HSE06 run on Lu₂TiO₅ [Cmcm] finished: calculated smallest direct gap = 4.95 eV, calculated band-gap energy (incl. SOC) = 4.85 eV, crystallographic density D_x = 7.14 g/cm³, formation energy with respect to competing phases = 61 meV/atom
G₀W₀@r²SCAN (with r²SCAN's spin-orbit coupling added) run on MgZrO3 [R-3] finished: smallest direct bandgap in single-shot GW (G₀W₀) with spin–orbit effects = 7.04 eV, calculated direct QP gap minus fundamental QP gap (G_0W_0, SOC included) = 0.01 eV
r2SCAN run on ScTa₃N₆ [P2₁/m] finished: magnetic moment = 0.00 μ_B/atom
r²SCAN+rVV10 run on HgCdAsBr [Pmma], (001)-oriented surface finished: ionisation energy = 5.88 eV
r2SCAN run on Zr₈N₅ [P-4m2], isolated Nb solute atom finished: solution energy of Nb = 0.44 eV, heat of solution of niobium at its solubility limit = 0.44 eV, volume change per Nb solute atom = -3.3 Å3
r2SCAN run on HfTi₇N₈ [Fm-3m] finished: enthalpy of formation = -1.92 eV per atom
r2SCAN run on ZrP (zirconium monophosphide) [Fm-3m] finished: atomic volume = 18.5 Å^3/atom [expt.: volume = 18.30 Å³/atom (diffraction)]
r2SCAN run on BaSr₃Ag₄ [Pm] finished: crystallographic density D_x = 5.27 g/cm³, formation energy with respect to competing phases = 4 meV/atom, cohesive energy (E_coh) = 2.64 eV per atom, density of states at the Fermi energy = 0.56 per eV per atom
r2SCAN run on ullmannite nickel antimony sulfide finished: elastic shear modulus = 57 GPa, E = 144 GPa
r²SCAN+U run on VSi₂O₆ [C2/c] (remark: the magnetic order is undecided) finished: site magnetic moment (max.) = 0.79 μB, saturation magnetic polarisation J_s = 0.11 T, energy advantage of parallel spin alignment over the best alternative arrangement = 0.0 meV per magnetic atom
PBEsol against the same mixture relaxed again run on AgBiTe [C2/m], compare: mixture finished: ΔE vs. competing-phase mixture (PBEsol) = 107 meV/atom
HSE06 run on PbFCl-type lanthanum fluoride selenide finished: calculated smallest direct gap = 1.99 eV, calculated band-gap energy (incl. SOC) = 1.82 eV [expt.: band gap = 2.3 eV (powder, diffuse reflectance), band gap = 2.2 eV]
r2SCAN run on Ta₂MnAl₃ [R-3m] finished: crystallographic density D_x = 9.05 g/cm³, formation energy with respect to competing phases = -38 meV/atom, cohesive energy (E_coh) = 5.35 eV per atom, density of states at the Fermi energy = 0.50 per eV per atom
G₀W₀@r²SCAN (with r²SCAN's spin-orbit coupling added) run on Sc₃Ga₅O₁₂ [Ia-3d] finished: smallest direct bandgap in single-shot GW (G₀W₀) with spin–orbit effects = 6.28 eV, calculated direct QP gap minus fundamental QP gap (G_0W_0, SOC included) = 0.00 eV
r2SCAN run on CaYAlO4 [R3m], (10-14) surface (remark: may be polar) finished: surface formation energy = 0.97 J m-2
r2SCAN run on MnFe₄Ga [P3m1], (21-32)-oriented surface finished: surface formation energy = 2.09 J m-2
r²SCAN+rVV10 run on CaRhBi₂ [Cmcm] finished: crystallographic density D_x = 9.44 g/cm³, formation energy with respect to competing phases = 55 meV/atom, cohesive energy (E_coh) = 3.82 eV per atom, density of states at the Fermi energy = 0.30 per eV per atom
r²SCAN+rVV10 run on alpha-sodium trioxovanadate(V), (110)-oriented surface finished: ionisation energy = 7.19 eV
r²SCAN+U run on CsK2CrO4 [I-42m] (remark: the magnetic order is undecided) finished: site magnetic moment (max.) = 0.78 μB, saturation magnetic polarisation J_s = 0.07 T, energy advantage of parallel spin alignment over the best alternative arrangement = 0.0 meV per magnetic atom
RPA, on RPBE's structures run on hexagonal HfRuP, (0001)-oriented surface, sites: 2 finished: adsorption energy of CO in the random phase approximation = -2.80 eV
r2SCAN run on InAl₂N₃ [Cmc2₁], (150)-oriented surface finished: surface formation energy = 1.97 J m-2
r²SCAN+rVV10 run on Ta2S3 [P21/m] finished: magnetic moment = 0.00 μ_B/atom
r2SCAN run on spinel nickel germanate finished: atomic volume = 9.9 Å^3/atom
r2SCAN run on RhBO₃ [R-3c] finished: magnetic moment = 0.00 μ_B/atom
the study of adsorption in HSE06+D4 (starting from r²SCAN's structures) run on Y₃AlO₆ [Cmc2₁], (110)-oriented surface, slab: large finished: F adsorption energy (HSE06+D4) = 0.606 eV
HSE06 run on HgGaSbTe [R3m] finished: magnetic moment = 0.00 μ_B/atom
r2SCAN run on SrCu₄Ga₂ [I4/mmm] finished: enthalpy of formation = -0.11 eV per atom
r2SCAN run on Sc₅GeSe₅ [C2/m] finished: enthalpy of formation = -1.79 eV per atom
r²SCAN+U run on MgMo₂O₄ [F-43m], without spin polarization finished: enthalpy of formation = -1.94 eV per atom
r2SCAN run on CaBeO₂ [P3₁21], (01-12)-oriented surface finished: surface formation energy = 1.36 J m-2
r2SCAN run on HfZr₃C₂ [R-3m] finished: bulk modulus = 138 GPa
r²SCAN+rVV10 run on Li2Si [R-3m] finished: enthalpy of formation = -0.23 eV per atom